DFT results

With rev-vdW-DF2, we obtain for neutral germanium on the lead site in PbGe₂SeTe₂ (space group P3m1) (cell size N_atoms = 24) a calculated largest energy gap near the Fermi level of 0.632 eV and a calculated E_LUMO − E_HOMO of 0.632 eV. Calculations on ordered Ge₁.₅Si₁.₅N₄ (space group Cc) with HSE06+D3(BJ) yield a calculated largest energy gap near the Fermi level of 4.649 eV and a calculated E_LUMO − E_HOMO of 4.649 eV. With PBE, we obtain for a substitutional germanium impurity at the indium site in a sheet of indium(II) sulfide (InS) (25% Ge doping) a calculated largest energy gap near the Fermi level of 0.287 eV and a calculated E_LUMO − E_HOMO of 0.000 eV. With r2SCAN, we obtain for ordered Ga₀.₇₅Al₀.₂₅As (space group Amm2) a calculated largest energy gap near the Fermi level of 1.155 eV and a calculated E_LUMO − E_HOMO of 1.155 eV. In the lab, Ga0.75Al0.25As (alloy, F-43m) shows a band gap of 1.81 eV (film, 300 K, direct, reflectivity). Calculations on a substitutional lead impurity at the bismuth site in BiSbSTe₂ (space group R3m) (25% Pb doping) with PBE+D3(BJ) yield a calculated largest energy gap near the Fermi level of 0.494 eV and a calculated E_LUMO − E_HOMO of 0.000 eV. Calculations on HfZr2TiO8 (space group P2) with HSE03 yield a calculated largest energy gap near the Fermi level of 4.318 eV and a calculated E_LUMO − E_HOMO of 4.318 eV. With PBEsol, we obtain for a neutral vacant nitrogen site (next to 1 Al and 5 Sc) in ordered Sc₀.₇₅Al₀.₂₅N (space group C2/m) (cell size N_atoms = 32) a calculated largest energy gap near the Fermi level of 0.514 eV and a calculated E_LUMO − E_HOMO of 0.000 eV. With r2SCAN+D3(BJ), we obtain for Si substituting for Ga in wurtzite GaN (space group P63mc) (12.5% Si) a calculated largest energy gap near the Fermi level of 2.534 eV and a calculated E_LUMO − E_HOMO of 0.000 eV. In the lab, undoped GaN (2H, P63mc) shows a band gap of 3.39 eV (direct). With PBE0@PBE, we obtain for ordered ZnS₀.₅Se₀.₅ (space group R3m) a calculated largest energy gap near the Fermi level of 3.266 eV and a calculated E_LUMO − E_HOMO of 3.266 eV. With r2SCAN+D3(BJ)-ATM, we obtain for a substitutional nitrogen impurity at the oxygen site (next to 1 V) in TaVO₅ (space group P2₁/m) (5% N doping) a calculated largest energy gap near the Fermi level of 0.689 eV and a calculated E_LUMO − E_HOMO of 0.565 eV. Calculations on a substitutional iodine impurity at the tellurium site (site 2 of 3) in Bi₂Te₂Se (space group P2/m) (12.5% I doping) with r2SCAN+D4 yield a calculated largest energy gap near the Fermi level of 0.672 eV and a calculated E_LUMO − E_HOMO of 0.000 eV. As measured, undoped Bi2Te2Se (R-3m) has a band gap of 0.29 eV (maximum of Bi2Te3-Bi2Se3 solid solutions, near this composition). With PBE, we obtain for N substituting for O (site 2 of 4) in HfSi3O8 (space group P2/m) (12.5% N) a calculated largest energy gap near the Fermi level of 0.829 eV and a calculated E_LUMO − E_HOMO of 0.000 eV. Calculations on a substitutional antimony impurity at the tellurium site (next to 4 Cd) in MgCd₂Te₃ (space group P3m1) (1 in every 12 substituted) with HSE06 (remark: doubtful) yield a calculated largest energy gap near the Fermi level of 1.406 eV. With PBE, we obtain for As2O5 (space group Fdd2) a calculated largest energy gap near the Fermi level of 2.013 eV and a calculated E_LUMO − E_HOMO of 2.013 eV. Calculations on tetragonal lead(II) titanate with LDA yield a calculated largest energy gap near the Fermi level of 1.592 eV and a calculated E_LUMO − E_HOMO of 1.592 eV. Calculations on beta-indium(II) selenide with HSEsol yield a calculated largest energy gap near the Fermi level of 1.095 eV and a calculated E_LUMO − E_HOMO of 1.095 eV. In the lab, it shows a band gap of 1.34 eV (as the energy of the lowest free exciton, at 17 K, by optical absorption, on a single crystal). Calculations on a substitutional lead impurity at the gallium site in K₂NaGaAs₂ (space group C2/c) (1 in every 4 substituted) with LDA (remark: doubtful) yield a calculated largest energy gap near the Fermi level of 0.335 eV. With HSE06@PBE, we obtain for a neutral vacant sulfur site in aluminium thiophosphate (AlPS₄) (space group I-4) (cell size N_atoms = 30) a calculated largest energy gap near the Fermi level of 3.444 eV and a calculated E_LUMO − E_HOMO of 3.444 eV. With PBEsol, we obtain for Cl substituting for S in a sheet of SnSSe (14.3% Cl) a calculated largest energy gap near the Fermi level of 0.890 eV and a calculated E_LUMO − E_HOMO of 0.000 eV. With PBE0@PBE, we obtain for H substituting for F in rutile MgF2 (space group P42/mnm) (1 in 16) a calculated largest energy gap near the Fermi level of 8.345 eV and a calculated E_LUMO − E_HOMO of 8.345 eV. In the lab, undoped MgF2 (P42/mnm) shows a band gap of 12.2 eV. Calculations on Sb substituting for Zr in ZrSiO4 (space group Imm2) (under -1.5% of biaxial strain in the (110) plane (on the ordered crystal's own axes), 25% Sb) with PBEsol yield a calculated largest energy gap near the Fermi level of 2.877 eV and a calculated E_LUMO − E_HOMO of 0.573 eV. Experiment gives undoped ZrSiO4 (I41/amd) a band gap of 7.1 eV (estimate from synchrotron-excited luminescence spectra). With HSE06, we obtain for SnGe3O8 (space group Immm) a calculated largest energy gap near the Fermi level of 3.053 eV and a calculated E_LUMO − E_HOMO of 3.053 eV. With WC, we obtain for stibiocolumbite (SbNbO₄) a calculated largest energy gap near the Fermi level of 2.465 eV and a calculated E_LUMO − E_HOMO of 2.465 eV. Experimentally, SbNbO4 (Pna21) has a band gap of 3.1 eV (powder, diffuse reflectance). With PBEsol, we obtain for Sc substituting for Mg in Mg2OsH6 (space group Fm-3m) (1 in 8) a calculated largest energy gap near the Fermi level of 2.975 eV and a calculated E_LUMO − E_HOMO of 0.000 eV.